Computed values

1. Zn3SSeTe [P3m1, no. 156]: PBE formation energy -0.62 eV per atom
2. CuAu-type In<sub>0.5</sub>Ga<sub>0.5</sub>As: PBEsol (remark: without LO-TO splitting) highest zone-center phonon frequency 240 cm⁻¹
3. TaNaN<sub>2</sub> [R-3m], ε<sub>biax</sub> = +4.5% in the (0001) plane: LDA volume 12.3 Å³ per atom
4. NbW2S6, sheet, -2% biaxial strain in its plane: PBEsol work function 5.78 eV
5. ordered Mg<sub>0.25</sub>Zn<sub>0.75</sub>O [Cm], uniaxial strain ε = +3% along [001]: HSE06+D3(BJ) calculated band gap 2.88 eV [experiment: Mg0.25Zn0.75O (alloy, wurtzite, P63mc): band gap = 3.8 eV (film, 300 K, optical absorption)]
6. Pt<sub>6</sub>GeSi<sub>2</sub> [P-6], ε<sub>biax</sub> = -1.5% in the (0001) plane: r2SCAN lattice constant a 6.437 Å, lattice constant c 3.702 Å, density 16.24 g/cm³, mean distance to the nearest neighbour 2.429 Å, shortest distance from Si to its first shell of neighbours 2.382 Å, longest distance from Si to its first shell of neighbours 2.654 Å
7. fluorite-type CoSi<sub>2</sub> [Fm-3m], uniaxial strain ε = -3% along [110]: LDA lowest optical phonon at the zone centre (negative if imaginary) 336.4 cm⁻¹
8. NiPdCoMn [Pmm2], ε<sub>biax</sub> = +2% in the (010) plane: PBEsol net magnetic moment 1.55 μB per atom
9. Ti<sub>5</sub>ZrN<sub>6</sub> [C2/m], uniaxial strain ε = +2.4% along [010]: PET-OMAD-S (machine-learned potential) volume 9.8 Å³ per atom
10. ordered CdSnS<sub>0.5</sub>Se<sub>1.5</sub> [R3m]: LDA bulk modulus 70 GPa
11. CdCl2 [R-3m], +1.5% uniaxial strain along [1-100]: PET-OMat-S+D3(BJ) (machine-learned potential) energy relative to the unstrained cell 0.726 meV/atom, uniaxial stress, positive in tension 0.619 GPa
12. InGa6AlN8 [Cm], -3% uniaxial strain along [100]: HSE06@PBE calculated smallest direct gap 2.939 eV
13. GaSn3 [Fm-3m]: PET-OMat-S (machine-learned potential) formation energy 0.06 eV per atom
14. GeY<sub>3</sub>SbS<sub>7</sub> [P3m1]: rVV10 volume 24.9 Å³ per atom
15. Cs4GaNbBr12 [R-3m], +1% uniaxial strain along [1-100], other dimensions held: PBE energy relative to the unstrained cell 0.067 meV/atom, uniaxial stress, positive in tension 0.107 GPa
16. beta-SnSe [Cmcm], -3% strain along the [100] axis, no transverse cell relaxation: rev-vdW-DF2 mean distance to the nearest neighbour 2.753 Å, shortest distance from Se to its first shell of neighbours 2.753 Å, longest distance from Se to its first shell of neighbours 2.983 Å
17. HfZrGe2O8 [P-4m2]: PBE mean electron effective mass 0.25 electron masses
18. alpha-quartz SiO<sub>2</sub> [P3<sub>2</sub>21], +3% strain along the [0001] axis, no transverse cell relaxation: PW91 (remark: doubtful) hole mass (harmonic mean over directions) 3.443 m_e
19. TiS<sub>2</sub> [P-3m1]: MS2 (remark: doubtful) density of states within about 0.2 eV of the Fermi level 0.093 states/eV per atom
20. MoTa<sub>3</sub>S<sub>7</sub>Se [P3m1]: PET-OMat-S (machine-learned potential) (remark: doubtful: it includes the strain energy of another functional's geometry) formation energy -0.95 eV per atom
21. ordered In<sub>0.5</sub>Al<sub>0.5</sub>N [P3m1]: LDA (VWN) calculated smallest direct gap 0.318 eV [experiment: In0.5Al0.5N (alloy, wurtzite, P63mc): optical gap = 2.56 eV (film, sputtered on sapphire, degenerate n-type 10^20-10^21 cm-3, Burstein-Moss shifted)]
22. CuPt-ordered GaP<sub>0.5</sub>As<sub>0.5</sub>, uniaxial strain ε = +1% along [11-20]: PBE lattice constant c 19.46 Å, density 4.554 g/cm³, mean distance to the nearest neighbour 2.412 Å, shortest distance from P to its first shell of neighbours 2.387 Å, longest distance from P to its first shell of neighbours 2.428 Å
23. L11 PtCo, uniaxial strain ε = -3% along [0001]: PBEsol lattice constant a 2.685 Å, lattice constant c 12.36 Å, density 16.41 g/cm³, mean distance to the nearest neighbour 2.578 Å, shortest distance from Pt to its first shell of neighbours 2.578 Å, longest distance from Pt to its first shell of neighbours 2.685 Å [experiment: unstrained PtCo (P4/mmm): density = 15.5 g/cm³ (equiatomic permanent-magnet alloy)]
24. CoMo<sub>2</sub> [Fm-3m], P = 1.5 GPa: AM05 density of states within about 0.2 eV of the Fermi level 1.267 states/eV per atom